Simulation summary

- Re2 S5 Se3 W2 (P3m1): RPBE density of states within about 0.4 eV of the Fermi level 0.375 states/eV per atom
- Ni1 Ru1 Si4 (C2/m): PBEsol density of states within about 0.4 eV of the Fermi level 0.273 states/eV per atom
- Hf1 Si8 Ta1 Ti2 (Pm): LDA density of states within about 0.4 eV of the Fermi level 0.386 states/eV per atom
- Mn1 O2 Pd1 (P4/mmm): PBE density of states within about 0.4 eV of the Fermi level 0.438 states/eV per atom, largest spin moment on one atom 4.338 μB
- Li2 O2 Pd1 (C2/c): PBE density of states within about 0.4 eV of the Fermi level 0.504 states/eV per atom, energy relative to the Immm order 299.0 meV/atom
- Ag1 Cu6 In5 (P3m1): PBEsol density of states within about 0.4 eV of the Fermi level 0.347 states/eV per atom
- O6 Ru1 Sr2 Zr1 (Pmna): optB86b-vdW density of states within about 0.4 eV of the Fermi level 0.292 states/eV per atom, spin polarisation near the Fermi level -45.57 %, largest spin moment on one atom 1.388 μB
- Co3 Ru1 Si8 (Cmmm), at 10 GPa: PBEsol density of states within about 0.4 eV of the Fermi level 0.384 states/eV per atom
- Ir5 Mo7 Pt3 W1 (Pm), +1% uniaxial strain along [001]: PBE density of states within about 0.4 eV of the Fermi level 0.599 states/eV per atom
- Hf1 O8 Ti1 V2 (Cmm2), +1% biaxial strain in the (010) plane: PBEsol density of states within about 0.4 eV of the Fermi level 0.372 states/eV per atom, spin polarisation near the Fermi level 91.05 %, largest spin moment on one atom 1.033 μB, energy relative to the unstrained cell 3.616 meV/atom, mean in-plane stress, positive in tension 5.790 GPa
- Si11 Sn1 (C222), +1.6% biaxial strain in the (001) plane: PBEsol density of states within about 0.4 eV of the Fermi level 0.367 states/eV per atom, mean in-plane stress, positive in tension 3.086 GPa
- Co3 Pt2 Si10 (R-3m): PBE density of states within about 0.4 eV of the Fermi level 0.236 states/eV per atom
- Cu1 Mn1 Sb1 (I-4m2), -1% uniaxial strain along [001]: PBEsol density of states within about 0.4 eV of the Fermi level 0.403 states/eV per atom, largest spin moment on one atom 3.826 μB, energy relative to the unstrained cell 0.392 meV/atom, uniaxial stress, positive in tension -0.784 GPa; vs expt.: unstrained Cu1 Mn1 Sb1 (cubic half-Heusler, F-43m): ordered moment 3.9 μB (for Mn)
- NbW3Si8 (Cmmm): PBE density of states within about 0.4 eV of the Fermi level 0.236 states/eV per atom
- Cr3 Ge1 N1 (R-3m), on the lattice of Cr3SnN: PBE density of states within about 0.4 eV of the Fermi level 0.979 states/eV per atom, largest spin moment on one atom 1.666 μB
- Ru2 Si1 (Pnma): PBEsol density of states within about 0.4 eV of the Fermi level 0.774 states/eV per atom
- Mn1 Te2 Zn1 (Pmmm), +0.75% biaxial strain in the (010) plane: PBEsol density of states within about 0.4 eV of the Fermi level 0.305 states/eV per atom, largest spin moment on one atom 3.822 μB, energy relative to the unstrained cell 0.741 meV/atom, mean in-plane stress, positive in tension 0.803 GPa
- C1 N3 Ti8 (P2/m), +3% uniaxial strain along [010]: r²SCAN density of states within about 0.4 eV of the Fermi level 0.520 states/eV per atom, energy relative to the unstrained cell 12.83 meV/atom, uniaxial stress, positive in tension 10.84 GPa
- Hf2 O8 V1 W1 (C2/m), -3% biaxial strain in the (001) plane, other dimensions held: PBE density of states within about 0.4 eV of the Fermi level 0.438 states/eV per atom, spin polarisation near the Fermi level 63.02 %, largest spin moment on one atom 1.962 μB, energy relative to the unstrained cell 33.19 meV/atom, mean in-plane stress, positive in tension -14.78 GPa
- KCoF3 (potassium cobalt trifluoride) (P4/mmm), at 4.5 GPa: PBEsol density of states within about 0.4 eV of the Fermi level 0.674 states/eV per atom, largest spin moment on one atom 2.573 μB; vs expt.: KCoF3 (P4/mmm) at ambient pressure: ordered moment 3.33 μB (powder, for Co, neutron diffraction)
- ScB2As3 (P-3m1): r2SCAN+rVV10 density of states within about 0.4 eV of the Fermi level 0.496 states/eV per atom
- Hf1 S9 Sn2 Sr3 (Cmmm): PBEsol (remark: doubtful) density of states within about 0.4 eV of the Fermi level 0.209 states/eV per atom
- Hg4Cr2As3I3 (Pm): LDA density of states within about 0.4 eV of the Fermi level 0.242 states/eV per atom, spin polarisation near the Fermi level 71.09 %, largest spin moment on one atom 4.253 μB
- C14 HfFe2 (P63/mmc): PBE density of states within about 0.4 eV of the Fermi level 0.846 states/eV per atom, spin polarisation near the Fermi level -6.19 %, largest spin moment on one atom 1.857 μB